Calculated properties

We ran r²SCAN on hexagonal Hf₆ZnBi₂ (space group P6̄2m) and found that its theoretical Eg is 0.0 eV. When cubic CoPtAs (space group F4̄3m) (same cell size and shape as CoNiAs) is calculated with PBEsol+DMFT, the theoretical Eg is 0.0 eV. We ran mBEEF on ε-titanium monoxide and found that its theoretical Eg is 0.0 eV. We ran HSE on In2Ga2Te3S (space group Cm) (remark: doubtful: the cells may differ in a second way, such as a distortion that only some of them made, so their differences needn't come from the stated change) and found that its theoretical Eg is 0.5 eV. When K2TcF6 (space group P-3m1) is calculated with r²SCAN-L, the theoretical Eg is 0.0 eV. We ran HSEsol on Ni7Ga (space group I4/mmm) and found that its theoretical Eg is 0.0 eV. When CaRh3Ge2 (space group P6/mmm) (-2% uniaxial strain along [0001]) is calculated with OFR2, the theoretical Eg is 0.0 eV. When monoclinic ordered PbS₀.₂₅Se₀.₂₅Te₀.₅ (space group C2/m) is calculated with DFT-LDA, the theoretical Eg is 0.5 eV. When alpha-tin monoselenide (space group Pnma) ([100]–[010] shear strain: +2.4%) is calculated with GAM, the theoretical Eg is 0.7 eV. Experimentally, unstrained SnSe (orthorhombic Pnma layered) has a band gap of 0.94 eV (powder, 300 K, diffuse reflectance). When rhombohedral Ni₄ZnO₈ (space group R3̄m) is calculated with r²SCAN, the theoretical Eg is 0.0 eV. When triclinic C₁₁H₁₇NSe₃ (space group P1) is calculated with r²SCAN+D3(BJ), the theoretical Eg is 2.8 eV. We ran GGA-PBEsol on La6C2InSb (space group Fm-3m) and found that its theoretical Eg is 0.0 eV. We ran HSE on orthorhombic ordered MgHfSb₀.₅As₀.₅ (space group Cmcm) (-1% (001) biaxial strain) and found that its theoretical Eg is 0.0 eV. We ran GGA-PBEsol on CeNiAl (space group P-62m) (on the lattice of CeNiCd) and found that its theoretical Eg is 0.0 eV. When RuCo2NiSi2 (space group P3m1) is calculated with GGA-PBEsol, the theoretical Eg is 0.0 eV. We ran GGA-PBEsol on orthorhombic K₂CoTe₂ (space group Ibam) (AFM, alternating (010) planes) and found that its theoretical Eg is 0.0 eV. When cubic TiRh₇ (space group Fm3̄m) (+2% (110) biaxial strain) is calculated with HSE, the theoretical Eg is 0.0 eV. We ran HSE on tetragonal Al₄GaN₄As (space group I4̄m2) and found that its theoretical Eg is 0.0 eV. When Pb3BeSSe3 (space group Cm) is calculated with HISS, the theoretical Eg is 1.6 eV. When monoclinic Mg₃SnSi₂O₈ (space group C2/m) (+1% (100) biaxial strain) is calculated with GW (G₀W₀@HSE06), the theoretical Eg is 4.3 eV. We ran RS-DDH on tetragonal SrPbMo₂O₈ (space group I4̄) (+0.8% [001] uniaxial strain) and found that its theoretical Eg is 5.0 eV. We ran HSE on monoclinic ordered Hf₀.₅Zr₀.₅WSeTe₃ (space group Pm) and found that its theoretical Eg is 0.0 eV. When trigonal Ba₃Mg₂Cu₂Bi₄ (space group P3̄m1) is calculated with B1WC, the theoretical Eg is 0.6 eV. We ran PBEsol+DMFT on rhombohedral TaMoSi₃C₅ (space group R3m) and found that its theoretical Eg is 0.0 eV.